Computed values

Q: What does HSE06@PBE give for a sheet of P-AuBr (4 layers)?
A: The calculated bandgap energy is 2.5 eV.

Task: estimate the HSE06@PBE result for a sheet of beta-GaSe in P63/mmc, no. 194 (4 layers).
Answer: calculated bandgap energy 1.8 eV
Experiment gives GaSe (P63/mmc) a band gap of 3.0 eV (film, doped, 2 layers, 77 K, scanning tunnelling spectroscopy).

Q: What does DFT (PBE) give for Ta2VNb3C6 in C2/m?
A: The calculated bandgap energy is 0.0 eV.

Task: estimate the HSE06@PBE result for rock-salt RbF.
Answer: calculated bandgap energy 7.8 eV
As measured, it has a band gap of 10.0 eV (cubic NaCl).

Task: estimate the HSE06@PBE result for a sheet of Sb2Se3 in Pnma, no. 62 (2 layers).
Answer: calculated bandgap energy 1.2 eV
Measurements on bulk Sb2Se3 (orthorhombic, Pnma) find a band gap of 1.2 eV (0 K, approximate).

Task: estimate the DFT-LDA result for a (10-10) slab of Ni2In3 in P-3m1, no. 164 (11.3 Å film).
Answer: calculated bandgap energy 0.0 eV

Task: estimate the HSE06 hybrid DFT result for AlBAs2 in R3m, no. 160.
Answer: calculated bandgap energy 1.2 eV

Q: What does HSE06@PBE give for HfZrSn2S8 in Pm, no. 6?
A: The calculated bandgap energy is 1.7 eV.

Q: What does r2SCAN meta-GGA give for Sc3InGa2N6 in C2/m, no. 12?
A: The calculated bandgap energy is 2.1 eV.

Q: What does r2SCAN+rVV10 give for a sheet of HfS2 in P63mc, no. 186 (1 layer)?
A: The calculated bandgap energy is 1.5 eV.
In experiments on bulk HfS2 (1T, CdI2-type, P-3m1), the band gap is 1.99 eV (300 K, optical absorption).

Q: What does PBE0@PBE give for a (100) slab of Ge5Si in Imm2, no. 44 (4.0 Å film, hydrogen-capped)?
A: The calculated bandgap energy is 3.3 eV.

Q: What does SCAN give for a (11-20) slab of Hg2SeTe in P3m1, no. 156 (4.6 Å film)?
A: The calculated bandgap energy is 1.6 eV.

Task: estimate the r2SCAN meta-GGA result for TaWMoP3 in Amm2, no. 38.
Answer: calculated bandgap energy 0.0 eV

Task: estimate the DFT-LDA result for HfTaSi4 in P21/m, no. 11.
Answer: calculated bandgap energy 0.0 eV

Q: What does HSE06@PBE give for Rb3Au3Sb2 in R-3m, no. 166?
A: The calculated bandgap energy is 1.5 eV.

Q: What does DFT (PBE) give for a (001) slab of monoclinic ZnWO4 (10.0 Å film)?
A: The calculated bandgap energy is 3.3 eV.

Task: estimate the DFT-LDA result for the (100) surface of Au4O3S3 in C2 (17.1 Å film).
Answer: calculated bandgap energy 0.2 eV

Task: estimate the r2SCAN+D3(BJ) result for a (100) film of InGaAlAs3 (about 8 Å thick ({100} on the underlying tetragonal axes), with P for the outermost As).
Answer: calculated bandgap energy 1.4 eV

Task: estimate the HSE06@PBE result for a sheet of WMoTe4 in C2/m, no. 12 (2 layers).
Answer: calculated bandgap energy 1.4 eV

Task: estimate the DFT (PBE) result for HfTiH4 in R-3m, no. 166.
Answer: calculated bandgap energy 0.0 eV

Q: What does r2SCAN meta-GGA give for SnC3Si8 in Cm, no. 8?
A: The calculated bandgap energy is 0.0 eV.

Task: estimate the DFT (PBE) result for a sheet of CdCl2 in R-3m, no. 166 (1 layer).
Answer: calculated bandgap energy 3.9 eV
As measured, bulk CdCl2 (R-3m) has a band gap of 6.4 eV (single crystal, near-normal-incidence reflectance).

Q: What does DFT (PBE) give for HfZr2NbN4 in P-6m2, no. 187?
A: The calculated bandgap energy is 0.0 eV.

Task: estimate the rSCAN result for a (11-20) slab of HgZnSeTe in R3m, no. 160 (6.5 Å film).
Answer: calculated bandgap energy 1.3 eV